Calculated properties

| crystal | symmetry | system | functional | remark | result | experimental value |
|---|---|---|---|---|---|---|
| Na3CrH6 | No. 12 | ε_biax = -1.5% in the (001) plane | HSE06 | - | maximum atom-resolved spin moment 2.983 μ_B; median photon energy hν for optical transitions 7.843 eV; energy relative to the unstrained structure 1.172 meV atom⁻¹; mean in-plane stress σ∥ (positive = tensile) -1.010 GPa | - |
| AgFe2GaTe4 | No. 39 | - | PET-OMat-S (machine-learned potential) | not the ground state | Hill-averaged shear modulus GH 12.38 GPa; E_Hill 33.48 GPa; maximum phonon frequency at Γ (simulation cell) 198.9 cm-1; total energy with respect to the I-42m-ordered phase 10.97 meV atom⁻¹; VRH Poisson's ratio 0.353; polycrystalline longitudinal sound velocity 3.137 km s⁻¹ | - |
| BaRh2Sn | P63/mmc | - | r2SCAN | - | electronic density of states near the Fermi level (within about 0.2 eV) 0.645 states/eV per atom | - |
| CoPtNi3Al5 | No. 99 | ordered, space group P4mm, 9% unlike pairs | r2SCAN | - | electronic density of states near the Fermi level (within about 0.4 eV) 0.393 states/eV per atom; spin polarisation near the Fermi level 2.65 %; maximum atom-resolved spin moment 0.857 μ_B; E − E(P4mm order, 18% unlike pairs) -11.38 meV atom⁻¹ | - |
| Hf2Zr2C3O | No. 166 | P = 15 GPa | r2SCAN | - | V/N 11.9 Å³ per atom | - |
| Cu2ZnVS4 | No. 121 | - | r2SCAN | - | electronic density of states near the Fermi level (within about 0.2 eV) 0.302 states/eV per atom; spin polarisation near the Fermi level 99.15 %; maximum atom-resolved spin moment 1.318 μ_B | - |
| Pb2MgZnSe4 | No. 6 | keeping the Pb2CdZnSe4 lattice | r2SCAN | - | theoretical VBM–CBM gap 1.73 eV | - |
| W4Ni | No. 87 | ε_biax = -1% in the (001) plane | r2SCAN | - | unit-cell edge length a 6.778 Å; unit-cell edge length c 3.253 Å; mass per unit volume 17.65 g/cm³; average distance from each atom to its closest neighbor 2.664 Å; smallest first-neighbour distance of nickel 2.678 Å; maximum first-shell bond length around nickel 2.678 Å | - |
| MnRh5Cu2 | No. 139 | - | PBEsol | - | net magnetization 0.22 μ_B/atom | - |
| Cd2SnSiAs4 | I-42m | - | PET-MAD-S 1.6 (machine-learned potential) | - | elastic constant C44 39.02 GPa; VRH Poisson's ratio 0.291; polycrystalline longitudinal sound velocity 4.222 km s⁻¹; speed of sound (shear waves, polycrystal) 2.293 km s⁻¹; elastic-constant Debye temperature TD 256.6 K | - |
| C6H2Br2N2O | P212121 | at 2 GPa | HSE06+D3(BJ) | - | theoretical direct band gap 2.687 eV; directional harmonic mean hole mass ⟨1/mh*⟩⁻¹ 5.053 m0 | - |
| thiourea (CH4N2S) | No. 62 | - | r2SCAN+D3(BJ) | - | electron effective mass m* 1.45 m0 | - |
| Pd6CuAl2 | No. 69 | - | PBEsol | - | K0 184 GPa | - |
| PbZn4S3Se2 | Imm2 | - | HSE06 | - | ΔEf -0.77 eV/atom | - |
| LiAlSiGeO6 | No. 3 | - | LAK | - | electron effective mass m* 0.51 m0 | - |
| Gd2AgZn | No. 123 | ε_biax = -1% in the (001) plane | SevenNet-0 (machine-learned potential) | - | energy relative to the unstrained structure 0.906 meV atom⁻¹; mean in-plane stress σ∥ (positive = tensile) -0.599 GPa | - |
| Ni6PtGe4 | P3m1 | +4.5% shear strain between [11-20] and [0001] | LAK | - | theoretical VBM–CBM gap 0.00 eV | - |
| Co2NiAl5 | No. 166 | P = 1.5 GPa | r2SCAN | - | net magnetization 0.46 μ_B/atom | - |
| BaBiO3 | Pm-3m | at 4 GPa | WC | - | V/N 16.3 Å³ per atom | BaBiO3 (C2/m) at ambient pressure: volume = 16.42 Å³/atom (diffraction) |
| Cu2Ga2SeTe3 | No. 38 | - | r2SCAN | - | mass per unit volume 5.785 g/cm³; average distance from each atom to its closest neighbor 2.520 Å; unit-cell edge length a 8.419 Å; lattice constant b 8.396 Å; unit-cell edge length c 11.83 Å | - |
| eriochalcite (H4CuO2Cl2) | - | P = 2.5 GPa | r2SCAN+D3(BJ) | - | net magnetization 0.11 μ_B/atom | - |
| Pb7S5Se2 | C2/m | +1.5% biaxial strain in the (001) plane | PBEsol | doubtful: the gap is so narrow that the bands may be crossed or inverted | theoretical direct band gap 0.226 eV | - |
| Au4AgCuAl2 | No. 166 | under +4.5% shear between [11-20] and [1-100] | r2SCAN | - | average distance from each atom to its closest neighbor 2.652 Å; smallest first-neighbour distance of copper 2.618 Å; maximum first-shell bond length around copper 2.751 Å | - |
| Ti4AlN4 | No. 87 | - | GFN1-xTB (tight binding) | - | elastic constant C44 76.24 GPa; VRH Poisson's ratio 0.305; polycrystalline longitudinal sound velocity 7.698 km s⁻¹; speed of sound (shear waves, polycrystal) 4.078 km s⁻¹; elastic-constant Debye temperature TD 644.5 K | - |